Simulation summary

According to SCAN, hexagonal titanium diboride has a unit-cell parameter a of 3.017 angstrom and a c-axis lattice parameter of 3.221 angstrom. Experimentally, it has a = 3.028, c = 3.228 Å. According to PBE, orthorhombic caesium sulfate has a unit-cell parameter a of 8.482 angstrom and a c-axis lattice parameter of 11.183 angstrom. Measurements on Cs2SO4 (Pnma) find a = 6.26 Å (oP28, on the paper's own axes). At the PBE level, terbium diboride (space group P6/mmm, No. 191) shows a unit-cell parameter a of 3.303 angstrom. In experiments on it, a = 3.28, c = 3.86 Å (hexagonal). At the PBE+D3 level, filled skutterudite PrRu4P12 shows a unit-cell parameter a of 8.021 angstrom. In the lab, it shows a = 8.042 Å (filled skutterudite). At the optB86b-vdW level, intermetallic LaIr3 (space group R-3m, No. 166) shows a unit-cell parameter a of 5.378 angstrom and a c-axis lattice parameter of 26.551 angstrom. Experimentally, it has a = 5.32, c = 26.34 Å (rhombohedral PuNi3 type, hexagonal setting, diffraction). At the vdW-DF-cx level, paraelectric rubidium dihydrogen phosphate (space group I-42d, No. 122) shows a unit-cell parameter a of 7.580 angstrom and a c-axis lattice parameter of 7.253 angstrom. Experimentally, it has a = 7.586, c = 7.254 Å (paraelectric tetragonal, 150 K, 5 K above Curie temperature, neutron diffraction). At the MS2 level, Zn3As2 (space group P42/nmc) shows a unit-cell parameter a of 8.255 angstrom and a c-axis lattice parameter of 11.579 angstrom. As measured, it has a = 8.316, c = 11.76 Å (Zn3P2 type). According to vdW-DF-cx, the yttrium nickel carbide YNiC2 (space group Amm2, No. 38) has a unit-cell parameter a of 3.557 angstrom, a b of 4.491 angstrom and a c-axis lattice parameter of 5.963 angstrom. When it is measured, a = 3.573, b = 4.508, c = 6.035 Å (orthorhombic CeNiC2-type, Amm2 setting, powder XRD, on the paper's own axes). According to BLYP, LiV3O8 (space group P21/m) has a unit-cell parameter a of 7.010 angstrom, a b of 3.594 angstrom, a c-axis lattice parameter of 12.044 angstrom and a lattice angle β of 104.69 degrees. According to PBE+D3, cubic magnesium germanide has a unit-cell parameter a of 6.324 angstrom. When it is measured, a = 6.38 Å (300 K). According to optB88-vdW, Na3WO4Cl (space group P4/nmm) has a unit-cell parameter a of 7.498 angstrom and a c-axis lattice parameter of 5.322 angstrom. Measurements on it find a = 7.518, c = 5.36 Å (293 K, diffraction). At the PBE0 level, bcc chromium shows a unit-cell parameter a of 3.048 angstrom. Measurements on Cr (Im-3m) find a = 2.884 Å (bcc, 298 K). According to SCAN, C15 LaPt2 (space group Fd-3m, No. 227) has a unit-cell parameter a of 7.753 angstrom. When LaPt2 (Fd-3m) is measured, a = 7.776 Å (C15). At the vdW-DF2 level, ferruccite (sodium fluoroborate) shows a unit-cell parameter a of 6.842 angstrom, a b of 6.235 angstrom and a c-axis lattice parameter of 6.840 angstrom. Experiment gives it a = 6.837, b = 6.262, c = 6.792 Å (diffraction, on the paper's own axes). According to LDA, magnetite (ferroferric oxide) (space group Fd-3m, No. 227) has a unit-cell parameter a of 8.114 angstrom. As measured, it has a = 8.394 Å (magnetite, inverse spinel, Fe:O ratio 0.750). At the HSE06 level, monoclinic thallium gallium diselenide shows a unit-cell parameter a of 10.950 angstrom, a b of 10.879 angstrom, a c-axis lattice parameter of 16.016 angstrom and a lattice angle β of 99.52 degrees. As measured, it has a = 10.772, b = 10.771, c = 15.636 Å (monoclinic layered, literature crystal structure, on the paper's own axes). At the r2SCAN level, erbium chloride (space group C2/m, No. 12) shows a unit-cell parameter a of 6.823 angstrom, a b of 11.787 angstrom, a c-axis lattice parameter of 6.579 angstrom and a lattice angle β of 109.69 degrees. According to PBE+D3, K2Mo3O10 (space group C2/c) has a unit-cell parameter a of 14.146 angstrom, a b of 7.972 angstrom, a c-axis lattice parameter of 8.855 angstrom and a lattice angle β of 99.31 degrees. According to HSE06+D3, indium(I) bromide (space group Cmcm, No. 63) has a unit-cell parameter a of 4.451 angstrom, a b of 12.124 angstrom and a c-axis lattice parameter of 4.545 angstrom. In experiments on it, a = 4.46, b = 12.39, c = 4.73 Å (diffraction, on the paper's own axes). According to LAK, orthorhombic VIr has a unit-cell parameter a of 5.799 angstrom, a b of 6.808 angstrom and a c-axis lattice parameter of 2.842 angstrom. Measurements on it find a = 5.791, b = 6.756, c = 2.796 Å (diffraction, on the paper's own axes). At the LAK level, the iron germanide Fe2Ge3 (space group P-4c2, No. 116) shows a unit-cell parameter a of 5.722 angstrom and a c-axis lattice parameter of 9.228 angstrom. Experimentally, it has a = 5.585, c = 8.94 Å. According to LAK, the cesium osmium oxide CsOs2O6 (space group Fd-3m, No. 227) has a unit-cell parameter a of 10.239 angstrom. Measurements on it find a = 10.149 Å (β-pyrochlore). According to vdW-DF2, cubic barium zirconate (space group Pm-3m, No. 221) has a unit-cell parameter a of 4.291 angstrom. Experiment gives BaZrO3 (Pm-3m) a = 4.192 Å (cubic perovskite, powder, 300 K, X-ray diffraction). At the r²SCAN+D4 level, NaCeP2Se6 (space group P21/c, No. 14) shows a unit-cell parameter a of 12.155 angstrom, a b of 7.699 angstrom, a c-axis lattice parameter of 11.710 angstrom and a lattice angle β of 111.87 degrees. According to HSEsol, cubic cobalt(II) oxide (space group Fm-3m, No. 225) has a unit-cell parameter a of 4.202 angstrom. Experimentally, it has a = 4.28 Å (rock salt). At the revTPSS level, nickel carbonate (space group R-3c, No. 167) shows a unit-cell parameter a of 4.605 angstrom and a c-axis lattice parameter of 14.644 angstrom. Experimentally, it has a = 4.598, c = 14.723 Å (calcite type, 299 K, X-ray diffraction). At the rev-vdW-DF2 level, cesium (space group Fm-3m, No. 225) shows a unit-cell parameter a of 7.549 angstrom. According to PBE+D3, TlCl (space group Pm-3m) (remark: D3 may have made this false) has a unit-cell parameter a of 3.917 angstrom. As measured, it has a = 3.84 Å. At the PBEsol level, K2Mo2O7 (space group P-1) shows a unit-cell parameter a of 6.966 angstrom, a b of 7.229 angstrom, a c-axis lattice parameter of 7.553 angstrom, a unit-cell parameter α of 82.13 degrees, a lattice angle β of 67.65 degrees and a γ of 85.13 degrees. According to revTPSS, PdGa (space group P213) has a unit-cell parameter a of 4.877 angstrom. In the lab, it shows a = 4.89 Å (FeSi type). At the r²SCAN+D4 level, rhombohedral Sb2Te3 (space group R-3m) shows a unit-cell parameter a of 4.287 angstrom and a c-axis lattice parameter of 31.203 angstrom. In experiments on it, a = 4.25 Å. At the BEEF-vdW level, natalyite (NaVSi2O6) shows a unit-cell parameter a of 9.796 angstrom, a b of 8.797 angstrom, a c-axis lattice parameter of 5.355 angstrom and a lattice angle β of 106.51 degrees. When it is measured, a = 9.634, b = 8.741, c = 5.296 Å (on the paper's own axes).